DFT results

PbIn2Te4 in P4/nbm / r2SCAN+rVV10 / crystal density: 6.55 g/cc / cohesive energy Ec: 3.05 eV/atom
CaZn2CoTe4 in Pmn21 / DFT-r2SCAN / largest atomic magnetic moment: 2.29 Bohr magnetons / saturation magnetisation μ_0M_s: 0.00 T / E(lowest non-FM order) − E(FM): -169 meV per magnetic atom
HfSnTe3 in R-3 / DFT-r2SCAN / magnetic moment: 0.0 μB/atom
cubic iron disulfide / DFT-r2SCAN / enthalpy of formation: -0.5 eV/atom [lab value: formation enthalpy -178.2 kJ/mol]
CuVF4 in P21 / r2SCAN+U / largest atomic magnetic moment: 1.70 Bohr magnetons / saturation magnetisation μ_0M_s: 0.30 T / E(lowest non-FM order) − E(FM): 11 meV per magnetic atom
Li2Hg2Te3 in R-3m / optB86b-vdW / V/N: 30 A^3/atom
Ag3ScGeO5 in C2/m / DFT-r2SCAN / V/N: 13 A^3/atom
Rb2PtC2 in P-3m1 / r2SCAN+rVV10 / V/N: 26 A^3/atom [lab value: volume 26.08 Å³/atom (diffraction)]
Zr2CrSi2 in P4/mbm, u: 5.9, j: 0.82, double counting: fixed, bands: r2scan, kelvin: 600 / r2SCAN+DMFT at 600 K with U = 5.9 eV, J = 0.82 eV and a fixed double counting, paramagnetic / energy gap from paramagnetic DMFT: 0.0 eV / maximum persistent local moment μ_loc (one Cartesian component, paramagnetic DMFT): 2.14 Bohr magnetons / largest DMFT instantaneous local moment m_inst along the spin quantisation axis: 2.88 Bohr magnetons
YRuO4(O2)Cl in P-1 / r2SCAN+rVV10 / largest atomic magnetic moment: 0.71 Bohr magnetons / saturation magnetisation μ_0M_s: 0.00 T
Ag2Bi2O3 in Pm / r2SCAN+rVV10 / crystal density: 9.17 g/cc / E_compound − E_competing phases: 73 meV atom⁻¹ / cohesive energy Ec: 3.74 eV/atom
Ti8MnPd3In4 in P4/mmm / DFT-r2SCAN / enthalpy of formation: -0.3 eV/atom
CoF2 in Fm-3m / r2SCAN+U / magnetic moment: 0.0 μB/atom
TaNb4Fe4Si4 in I4/m, (121) slab / DFT-r2SCAN / E_vac − EF: 4.4 eV
VNi2Bi in P63/mmc / DFT-r2SCAN / bulk modulus B0: 127 GPa
Sc2CO in R-3m / DFT-r2SCAN / modulus of rigidity: 128 GPa / Young's modulus: 308 GPa
YAl3S6 in I41/amd / r2SCAN+rVV10 / magnetic moment: 0.0 μB/atom
KSrLaTi2ReO9 in P3c1 / r2SCAN+U / magnetic moment: 0.0 μB/atom
Mg2Ti(CN2)N2 in C2/c / r2SCAN+rVV10 / V/N: 10 A^3/atom
CaIr5Si3 in P21/m / DFT-r2SCAN / enthalpy of formation: -0.8 eV/atom
YCo2Cu3 in Cmmm / DFT-r2SCAN / bulk modulus B0: 128 GPa
Fe3Rh4In in I4/mmm / DFT-r2SCAN / crystal density: 10.13 g/cc / E_compound − E_competing phases: 25 meV atom⁻¹ / cohesive energy Ec: 5.05 eV/atom / DOS at EF: 0.86 per eV per atom
Cr6Co3NiSi2C2 in R-3m, (01-12) slab / DFT-r2SCAN / γ_surf: 2.9 J m-2
Ba2Mn2Cu5Ge2As2 in I4/mmm / DFT-r2SCAN / enthalpy of formation: -0.4 eV/atom
Mn2Tl3As2 in I4/mmm / r2SCAN with spin-orbit coupling in second variation / orbital magnetic moment of the most magnetic atom (r2SCAN): 0.020 Bohr magnetons
Ru2Pd3Sb5 in P21/c / r2SCAN+rVV10 / enthalpy of formation: -0.3 eV/atom
ThSi in Fm-3m / DFT-HSE06 / computed band gap: 0.0 eV
tungsten triselenide in P3 / r2SCAN+rVV10 / enthalpy of formation: -0.4 eV/atom
CaNi4P2 in P42/mnm, (221) slab, spin-paired calculation / DFT-r2SCAN / γ_surf: 1.4 J m-2
LaMo2O6 in C2/m / r2SCAN+U / modulus of rigidity: 62 GPa / Young's modulus: 166 GPa
lithium aluminum hydride in P2/c / DFT-r2SCAN / V/N: 8 A^3/atom [lab value: LiAlH4 (P21/c): volume 11.47 Å³/atom (diffraction)]
SrMn3O4 in Cc / r2SCAN+U / crystal density: 4.67 g/cc / E_compound − E_competing phases: 109 meV atom⁻¹